Computed values

We ran HSE06 on Ti3O3N2 (C2/m) and found that its calculated minimum direct band gap is 3.07 eV, its crystal density is 4.16 g/cc and its signed distance to the hull of all other phases (positive above) is 58 meV per atom.

When Rb₂Sc₂HfO₆ (P6₃/mcm, #193) is calculated with HSE06, the calculated minimum direct band gap is 5.68 eV.

When Nd2Si2O7 (P41212) is calculated with HSE06 (remark: 4f levels left out), the calculated minimum direct band gap is 6.29 eV and the calculated energy gap including spin-orbit interaction is 6.22 eV.

When LiSr₂Mg₂AlN₄ (P2₁/c, #14) is calculated with HSE06, the calculated minimum direct band gap is 3.13 eV and the calculated energy gap including spin-orbit interaction is 3.13 eV.

When WSeS (alloy, P63/mmc) is measured, the optical gap is 1.77 eV (1 layer, micro-photoluminescence peak). We ran HSE06 on WSeS (P31c, #159) and found that its calculated minimum direct band gap is 1.82 eV.

When ordered In₂Se₁.₅S₁.₅ (I4₁md, #109) is calculated with HSE06, the calculated minimum direct band gap is 1.64 eV.

When Ba2Ca3Sb3 (P63/mcm) is calculated with HSE06, the calculated minimum direct band gap is 0.51 eV.

Experiment gives Ta2O5 (Amm2) a band gap of 4.0 eV (powder, diffuse reflectance). We ran HSE06 on B-Ta2O5 (C2/c) and found that its calculated minimum direct band gap is 4.94 eV.

When Li8Hf7N12 (C2/m) is calculated with HSE06, the calculated minimum direct band gap is 2.67 eV and the calculated energy gap including spin-orbit interaction is 2.14 eV.

In experiments on LiGaTe2 (I-42d), the band gap is 2.31 eV (chalcopyrite). We ran HSE06 on chalcopyrite LiGaTe₂ and found that its calculated minimum direct band gap is 2.58 eV and its calculated energy gap including spin-orbit interaction is 2.22 eV.

When ZnBe₂F₆ (C2/c, #15) is calculated with HSE06, the calculated minimum direct band gap is 8.49 eV, the crystal density is 3.07 g/cc and the signed distance to the hull of all other phases (positive above) is 22 meV per atom.

When SrMnTeO₆ (P312, #149) is calculated with HSE06, the calculated minimum direct band gap is 4.37 eV.

When KGd₃O₂NI₃ (C2/m, #12) is calculated with HSEsol, the calculated minimum direct band gap is 3.62 eV, the calculated energy gap including spin-orbit interaction is 3.46 eV, the crystal density is 5.94 g/cc and the signed distance to the hull of all other phases (positive above) is 47 meV per atom.

We ran HSE06 on Na₈Al₆HSi₆O₂₆Br (P1, #1) and found that its calculated minimum direct band gap is 4.85 eV and its calculated energy gap including spin-orbit interaction is 4.85 eV.

We ran HSE06 on MgBe₂Cl₆ (Fdd2, #43) and found that its calculated minimum direct band gap is 7.37 eV.

In the lab, Sm2Ti2O7 (Fd-3m) shows a band gap of 3.5 eV. We ran HSE06 on Sm₂Ti₂O₇ (P2₁, #4) (remark: 4f levels left out) and found that its calculated minimum direct band gap is 4.61 eV.

We ran HSE06 on 3R-MoS₂ (R3m, #160) and found that its calculated minimum direct band gap is 2.14 eV and its calculated energy gap including spin-orbit interaction is 1.41 eV.

We ran HSE06 on Mg₃NiNb₂O₉ (P321, #150) and found that its calculated minimum direct band gap is 4.99 eV.

We ran HSE06 on Mg₃Hf₅O₁₃ (P-1, #2) and found that its calculated minimum direct band gap is 6.20 eV.

When SrO2 (I4/mmm) is calculated with MS2, the calculated minimum direct band gap is 3.63 eV.

We ran HSE06 on SnO(SO₄) (P-1, #2) and found that its calculated minimum direct band gap is 4.42 eV, its calculated energy gap including spin-orbit interaction is 4.35 eV, its crystal density is 4.31 g/cc and its signed distance to the hull of all other phases (positive above) is 35 meV per atom.

We ran HSE06 on PbCeSi₂O₈ (I-4m2, #119) and found that its calculated minimum direct band gap is 2.23 eV.

We ran HSE06 on ZrSnO₃ (R-3, #148) and found that its calculated minimum direct band gap is 3.80 eV.

We ran HSEsol on LiBeGa4As5 (I-4) and found that its calculated minimum direct band gap is 1.80 eV, its calculated energy gap including spin-orbit interaction is 1.54 eV, its crystal density is 5.09 g/cc and its signed distance to the hull of all other phases (positive above) is 40 meV per atom.

We ran HSE06 on Rb2HfSI4 (P4/mmm) and found that its calculated minimum direct band gap is 2.86 eV and its calculated energy gap including spin-orbit interaction is 2.72 eV.

We ran HSE06 on MgGaAlO4 (Imma) and found that its calculated minimum direct band gap is 5.30 eV.

We ran HSE06 on ZnGa2SnN4 (I-4) and found that its calculated minimum direct band gap is 1.95 eV.

When K₆CdAs₂Se (R-3m, #166) is calculated with HSE06, the calculated minimum direct band gap is 1.51 eV.

We ran HSE06 on B₁₁C₁₂N₉ (P-6m2, #187) and found that its calculated minimum direct band gap is 1.77 eV.

When Nd₃Si₆N₁₁ (P4bm, #100) is calculated with HSE06 (remark: 4f levels left out), the calculated minimum direct band gap is 4.15 eV and the calculated energy gap including spin-orbit interaction is 4.14 eV.

We ran HSE06 on SrGa12O19 (P63/mmc) and found that its calculated minimum direct band gap is 3.99 eV.

When ScBr₂ (P6₃/mmc, #194) is calculated with HSE06, the calculated minimum direct band gap is 1.56 eV.